First-principles data

compound & symmetry & method & mean atomic volume [A^3/atom] & expt. \\
\hline
BeCO3 & P213 & r²SCAN & 15.5 & - \\
potassium trifluoroferrate(II) & Cmmm, no. 65 & r2SCAN+U & 14.0 & KFeF3 (Pm-3m): volume = 13.98 Å³/atom (diffraction) \\
Cs$_3$RbSe$_2$ & Pmc2$_1$, no. 26 & r2SCAN+rVV10 & 41.5 & - \\
YCu3Te3 & R-3 & r²SCAN & 23.9 & - \\
Ga$_2$TeS$_2$ & I4$_1$md, no. 109 & HSEsol & 25.2 & - \\
CuMoTe$_2$Cl & P$\bar{3}$m1, no. 164 & r2SCAN+rVV10 & 23.0 & - \\
La$_2$Pd$_2$In & P4/mbm, no. 127 & r²SCAN & 24.9 & - \\
NaAu$_2$P$_3$ & C2/c, no. 15 & r2SCAN+rVV10 & 19.4 & - \\
Ti$_2$TaGaC$_2$ & P6$_3$/mmc, no. 194 & r²SCAN & 12.8 & - \\
nickelic oxide & R$\bar{3}$, no. 148 & HSE06 & 9.0 & - \\
Ba3PN & Pm-3m & r2SCAN+rVV10 & 30.6 & - \\
Sr$_3$PtI$_4$ & P6$_3$/m, no. 176 & r2SCAN+rVV10 & 35.2 & - \\
disodium hexabromoplatinate & Fm$\bar{3}$m, no. 225 & r2SCAN+rVV10 & 28.6 & - \\
Cs$_3$TaTe$_5$ & P6$_3$/m, no. 176 & r2SCAN+rVV10 & 39.8 & - \\
LuAsO3 & R-3 & PBE & 19.0 & - \\
RaBaPb & Pm, no. 6 & r2SCAN+rVV10 & 46.2 & - \\
TlPO4 & Cmcm & PBE & 13.8 & volume = 12.73 Å³/atom (diffraction) \\
KZnN & Cmcm, no. 63 & r²SCAN & 24.5 & - \\
NaBaFe$_4$O$_8$ & P$\bar{3}$1m, no. 162 & r2SCAN+U & 13.9 & - \\
Lu2TaO5(OH) & Pc & HSE06 & 11.5 & - \\
ScCoGa & Cmcm & PBEsol & 14.5 & - \\
Pb$_2$ZnF$_6$ & Fmm2, no. 42 & HSE06 & 14.8 & - \\
YTaN$_3$ & Pbam, no. 55 & r²SCAN & 13.0 & - \\
SrPbTi2O6 & P4mm & r2SCANh & 12.2 & - \\
B2 ScIr & Pm-3m & PBE & 16.8 & volume = 16.48 Å³/atom (diffraction) \\
NbWC$_2$ & Pnma, no. 62 & r²SCAN & 10.9 & - \\
GdW$_3$(CN)N$_4$ & Cm, no. 8 & r²SCAN & 13.4 & - \\
Mg$_3$CdS$_4$ & Pmn2$_1$, no. 31 & HSEsol & 22.9 & - \\
LaRe$_3$CoB$_4$ & P$\bar{1}$, no. 2 & r²SCAN & 12.6 & - \\
RbNaLi$_3$Br$_5$ & P2$_1$, no. 4 & PBE & 31.6 & - \\
BaZnSi & P63/mmc & r²SCAN & 26.9 & volume = 26.90 Å³/atom (diffraction) \\
Eu$_2$PO$_3$N & Cmc2$_1$, no. 36 & r2SCAN+rVV10 & 14.5 & - \\